crystal; space group; case; expt.; theory; remark; result
Mg5 O6 Zn1; #157; -; -; PBEsol; -; "lowest optical phonon frequency at Γ (imaginary shown as negative) 152.6 cm⁻¹; average high-frequency dielectric constant 3.211; orientationally averaged refractive index in the long-wavelength limit 1.792; double refraction (ne − no) 0.027"
Al2 Bi1 La1 O6; #155; -; -; revPBE; -; conduction-band effective mass 0.34 m0
Co1 Ir1 Si2; #123; -; -; PBEsol; -; E_form -0.5 eV atom⁻¹
Ge1 Mg1 N2; #166; -; Ge1 Mg1 N2 (Pna21): band gap = 4.28 eV (film, optical transmittance); revTPSS; -; computed minimum vertical band gap 0.946 eV
Mo1 O4 Zr1; #4; +3% uniaxial strain along [001]; -; PBEsol; -; "maximum first-shell bond length around molybdenum 2.165 Å; average Poisson strain -1.012 %"
Mo1 S6 W2; #156; +3% biaxial strain in the (0001) plane, other dimensions held; -; rVV10; -; "strain energy 26.92 meV per atom; avg. in-plane stress (+ = tension) 7.298 GPa"
diamond cubic Si; -; -; volume = 20.02 Å³/atom (298 K, diffraction); SCAN; -; cell volume per atom 20 Å³ per atom
ordered In0.75Ga0.25Sb0.25As0.75; #25; +2% biaxial strain in the (001) plane; -; PBEsol0; -; computed E_gap 0.7 eV
Co2 Cu1 Ni1; #160; -; -; MACE-MPA-0 (machine-learned potential); without LO-TO splitting; ω_max(Γ) 254 cm⁻¹
ordered WTiS1.5Se2.5; #6; -; -; optB88-vdW; doubtful: it includes the strain energy of another functional's geometry; E_form -0.9 eV atom⁻¹
ordered AlSe0.25S0.75; #164; P-3m1 order with 0% unlike pairs; -; RPBE+D3; -; computed E_gap 1.4 eV
Li1 O3 Sb1; #148; -; -; PBEsol; -; "lowest optical phonon frequency at Γ (imaginary shown as negative) 140.8 cm⁻¹; average high-frequency dielectric constant 3.610; orientationally averaged refractive index in the long-wavelength limit 1.900; double refraction (ne − no) -0.199"
CsGaS2-mC16; C2/c; -2.4% biaxial strain in the (001) plane; unstrained CsGaS2 (C2/c): volume = 30.83 Å³/atom (diffraction); PBE; -; cell volume per atom 32 Å³ per atom
Co2 Fe1 Ni4 Pd1; #115; -; -; MACE-MPA-0 (machine-learned potential); -; cell volume per atom 12 Å³ per atom
Co1 F6 K3; #225; -; -; PBEsol; -; "density of states within about 0.2 eV of the Fermi energy 0.754 states/eV per atom; DOS spin polarization near EF -99.94 %; maximum spin magnetic moment on a single atom 3.101 Bohr magnetons"
K1 La1 O6 Zr2; #25; -; -; MACE-MPA-0 (machine-learned potential); -; lowest optical phonon frequency at Γ (imaginary shown as negative) 49.16 cm⁻¹